Computed values

LaLi2In (Fm-3m), at 0.5 GPa
functional: r²SCAN
electronic density of states near the Fermi level (within about 0.2 eV): 0.232 states/eV per atom
⟨v<sub>F</sub>⟩: 4.205 10⁵ m/s

Zr<sub>2</sub>CN (P4/mmm), +2.4% shear strain between [110] and [001]
functional: MS2
electronic density of states near the Fermi level (within about 0.4 eV): 0.250 states/eV per atom
E<sub>strained</sub> − E<sub>unstrained</sub>: 3.677 meV atom⁻¹
τ: 3.889 GPa

AlNbO4 (P-4m2)
functional: GGA-PBE
wavenumber of the lowest-lying optical phonon at the Brillouin zone centre (negative if imaginary): 53.71 1/cm

ordered Ga<sub>0.75</sub>Al<sub>0.25</sub>P (Pmm2)
functional: GW (G0W0@PBE)
calculated smallest direct gap: 2.147 eV

Au<sub>4</sub>PbSiP<sub>2</sub>As<sub>2</sub> (Amm2)
functional: GGA-PBEsol
mass density: 10.12 g/cm³
⟨d<sub>NN</sub>⟩: 2.383 angstrom
a: 10.58 angstrom
b: 3.351 angstrom
cell length c: 11.43 angstrom
mean distance d<sub>avg</sub> of the 6 nearest atoms from the As site: 2.571 angstrom

Sc<sub>2</sub>AlN<sub>3</sub> (P-3m1)
functional: PBEsol0
calculated smallest direct gap: 3.695 eV

GeHf<sub>2</sub>N<sub>4</sub> (Pm)
functional: MACE-MPA-0 (machine-learned potential)
ΔE<sub>f</sub>: -1.02 eV per atom

Fe<sub>4</sub>CoPdNi<sub>2</sub> (Amm2)
functional: EAM (force field)
remark: without LO-TO splitting
highest optical phonon frequency at Γ: 269 1/cm

CdHgZnTe<sub>3</sub> (P3m1)
functional: PET-MAD-S 1.6 (machine-learned potential)
C44: 14.09 GPa
ν<sub>H</sub>: 0.331
polycrystalline P-wave velocity: 3.116 km/s
transverse acoustic velocity v<sub>T</sub> in polycrystalline form: 1.566 km/s
elastic Debye temperature θ<sub>D</sub>: 163.1 K

ordered Mg<sub>0.625</sub>Cd<sub>0.375</sub>S (P222)
functional: TPSS
remark: doubtful: it includes the strain energy of another functional's geometry
total-energy difference E − E(ordered P-4): 0.731 meV atom⁻¹

NaBiHf2O6 (I-42m)
functional: MACE-MPA-0+D3(BJ) (machine-learned potential)
ΔE<sub>f</sub>: -2.87 eV per atom

YScN<sub>2</sub> (P4/mmm), -1.5% uniaxial strain along [100]
functional: PET-OMat-S (machine-learned potential)
wavenumber of the lowest-lying optical phonon at the Brillouin zone centre (negative if imaginary): -140.3 1/cm

WMoSeTe3 (P3m1)
functional: GGA-PBEsol
calculated smallest direct gap: 0.694 eV

Zr<sub>3</sub>CN (R3c), +2% biaxial strain in the (0001) plane
functional: GGA-PBE
electronic density of states near the Fermi level (within about 0.2 eV): 0.760 states/eV per atom

SnSi3O8 (Fmm2), at 2 GPa
functional: GGA-PBE
calculated smallest direct gap: 3.457 eV

Zr4HfO10 (R-3m)
functional: SevenNet-l3i5 (machine-learned potential)
volume per atom: 11.3 A^3/atom

ordered Hg<sub>0.375</sub>Zn<sub>0.625</sub>S (P3m1), +2% biaxial strain in the (0001) plane
functional: AM05
calculated smallest direct gap: 0.737 eV

InGaSb2 (P3m1), at 1.5 GPa
functional: GGA-PBEsol
remark: without LO-TO splitting
highest optical phonon frequency at Γ: 214 1/cm

ordered Sc<sub>0.75</sub>Al<sub>0.25</sub>N (Pmmm), -0.75% biaxial strain in the (100) plane
functional: MACE-MPA-0 (machine-learned potential)
volume per atom: 10.7 A^3/atom

wurtzite gallium(III) arsenide (P6<sub>3</sub>mc)
functional: GGA-PBEsol
m<sub>h</sub>* (harmonic average over directions): 0.079 mₑ
observed: GaAs (F-43m): hole mass = 0.5 m_e (averaged)

strontium manganite (SrMnO<sub>3</sub>) (P6<sub>3</sub>/mmc)
functional: PBEsol+U
maximum spin magnetic moment on a single atom: 3.037 Bohr magnetons
observed: SrMnO3 (cubic perovskite, Pm-3m): ordered moment = 2.6 μB (for Mn)

rock-salt lanthanum antimonide (Fm-3m)
functional: GGA-PBE
volume per atom: 35.1 A^3/atom
observed: volume = 33.93 Å³/atom (diffraction)

zinc-blende CdS (F-43m), -1% uniaxial strain along [111]
functional: AM05
remark: without LO-TO splitting
highest optical phonon frequency at Γ: 237 1/cm
observed: CdS (F-43m): highest zone-centre phonon = 246 cm⁻¹ (film, 4.1 nm, 100 K, in situ resonant Raman)

Cd3Ag2 (P4/mmm)
functional: PET-OMat-S (machine-learned potential)
volume per atom: 20.0 A^3/atom

Gd<sub>3</sub>Rh<sub>3</sub>Al<sub>8</sub> (Immm)
functional: PBE+U
maximum spin magnetic moment on a single atom: 6.970 Bohr magnetons

ordered AlSb<sub>0.75</sub>P<sub>0.25</sub> (P-43m), -2% biaxial strain in the (001) plane
functional: GGA-PBEsol
mass density: 3.980 g/cm³
⟨d<sub>NN</sub>⟩: 2.500 angstrom
minimum first-shell distance around Al: 2.421 angstrom
largest Al–ligand distance in the first coordination shell: 2.633 angstrom
relative change in the (001) interplanar spacing: 1.977 %

Pt<sub>3</sub>NiSi<sub>4</sub> (Pm), +2% biaxial strain in the (010) plane
functional: GGA-PBE
largest Pt–ligand distance in the first coordination shell: 2.962 angstrom
relative change in the (010) interplanar spacing: -2.337 %

CuCoNi (I4mm)
functional: GGA-PBEsol
mass density: 9.366 g/cm³
⟨d<sub>NN</sub>⟩: 2.427 angstrom
a: 2.464 angstrom
cell length c: 10.58 angstrom
mean distance d<sub>avg</sub> of the 14 nearest atoms from the Cu site: 2.638 angstrom

In5GaTe6, sheet
functional: GGA-PBEsol
VBM depth below vacuum: 5.42 eV

δ-gallium(II) selenide (P6<sub>3</sub>mc), +1% uniaxial strain along [11-20]
functional: r2SCAN+D3(BJ)
a: 3.757 angstrom
mass density: 5.014 g/cm³
⟨d<sub>NN</sub>⟩: 2.443 angstrom
minimum first-shell distance around Se: 2.455 angstrom
largest Se–ligand distance in the first coordination shell: 2.464 angstrom
mean ε<sub>trans</sub>: -0.187 %
observed: unstrained GaSe (hexagonal, layered): density = 5.03 g/cm³; unstrained GaSe (δ, P63mc): a = 3.755, c = 31.99 Å (single crystal, X-ray diffraction)

Mg2HfSnO6 (I4/m)
functional: MACE-MPA-0 (machine-learned potential)
volume per atom: 12.3 A^3/atom

PbGeSeTe (P4/mmm)
functional: PET-OMat-S (machine-learned potential)
Voigt–Reuss–Hill shear modulus: 23.45 GPa
VRH Young's modulus: 60.11 GPa
C11: 74.05 GPa
C12: 49.64 GPa
C13: 10.22 GPa
C33: 125.3 GPa